Simulation summary

With r2SCAN shifted to the HSE06 gap, we obtain for Sr₄Al₆PoO₁₂ (#217) a RI (long-wavelength limit) of 1.77, an ion-clamped dielectric constant of 3.14, a refractive index at a wavelength of 589 nm of 1.83, an Abbe number (νd) of 15, a photon energy hν at the 1 per micron onset of direct absorption of 3.27 eV and a calculated absorption onset relative to the band gap of 0.03 eV.

With HSE06, we obtain for Sr₅P₈ (#12) a calculated min. direct gap of 1.91 eV and a calculated SOC-corrected band gap of 1.87 eV.

With r2SCAN+rVV10, we obtain for Hg₂AsF₆ (#12) a shear modulus of 7.7 GPa, a Young's modulus E of 21.0 GPa, a Poisson's coefficient ν of 0.37, a density of 6.90 g/cc, a bulk modulus B of 25.3 GPa and a universal anisotropy of 9.5.

With r²SCAN, we obtain for Nb₃CrRu₂ (#65) a worst-axis resistivity scaling figure of merit ρ0 × λ of 18.0 ×10⁻¹⁶ Ω m².

When C18H18O4 (P-1) is measured, the volume is 9.37 Å³/atom (190 K, diffraction). With r2SCAN+rVV10, we obtain for C₁₈H₁₈O₄ (#2) a cell volume per atom of 8.8 Å3/atom.

Calculations on Tl₂PbMgBr₆ (#14) with r2SCAN+rVV10 yield an average volume of thallium atoms by Bader partitioning of 31.2 Å3, an average volume of lead atoms by Bader partitioning of 24.6 Å3, an average volume of magnesium atoms by Bader partitioning of 6.0 Å3 and an average volume of bromine atoms by Bader partitioning of 37.3 Å3.

With r²SCAN, we obtain for ScCu₈Au₃ (#156) an average volume of scandium atoms by Bader partitioning of 10.3 Å3, an average volume of copper atoms by Bader partitioning of 11.8 Å3 and an average volume of gold atoms by Bader partitioning of 19.4 Å3.

Calculations on Li₄GeTcO₆ (#5) with r²SCAN yield a me* (DOS) of 6.4 m_e, a conduction-band effective DOS at room temperature of 4.1e+20 per cm³, a spacing of the two lowest conduction bands in the spin channel of the CBM of 0.15 eV, an effective mass (holes) of 6.2 m_e, a DOS effective mass m*_DOS (holes) of 9.2 m_e and a 300 K effective density of valence-band states NV of 7e+20 per cm³.

With r2SCAN+rVV10, we obtain for C₂₁H₁₄BrFO₂S (#2) an average volume of carbon atoms by Bader partitioning of 10.4 Å3, an average volume of hydrogen atoms by Bader partitioning of 6.6 Å3, an average volume of oxygen atoms by Bader partitioning of 15.6 Å3, an average volume of sulfur atoms by Bader partitioning of 14.6 Å3, an average volume of bromine atoms by Bader partitioning of 36.9 Å3 and an average volume of fluorine atoms by Bader partitioning of 15.6 Å3.

With r²SCAN, we obtain for ZrTiSnO6 (P42nm) a splitting of the top two valence bands of 0.30 eV.

Calculations on Sr2InSbO6 (C2/m) with r²SCAN yield a band-gap shift per unit pressure of 67.2 meV/GPa, a calculated band gap volume deformation potential of -10.3 eV, a calculated direct-gap volume deformation potential aV of -10.2 eV and a bulk modulus B of 153 GPa.

With r2SCAN+rVV10, we obtain for Pd₄Te₃Br₄ (#2) a 4d-projected electron count per Pd site in the occupied bands of 9.1, a mean energy of the filled palladium 4d states measured from the valence band edge of -2.49 eV, a 5s-projected electron count per Te site in the occupied bands of 1.8, a mean energy of the filled tellurium 5s states measured from the valence band edge of -11.39 eV, a 5p-projected electron count per Te site in the occupied bands of 3.8 and a mean energy of the filled tellurium 5p states measured from the valence band edge of -3.13 eV.